BaAg (Pnma): theory against experiment

Volume: calculated: PBEsol 33.95 Å³/atom; PET-OMAD-S (machine-learned potential) 33.94 Å³/atom; r2SCAN 36.14 Å³/atom; r2SCAN+rVV10 35.06 Å³/atom | measured: 35.86 Å³/atom (diffraction)
Density: calculated: PBEsol 6 g/cm³; r2SCAN 5.63 g/cm³; r2SCAN+rVV10 5.81 g/cm³ | measured: 5.68 g/cm³ (FeB type, X-ray diffraction)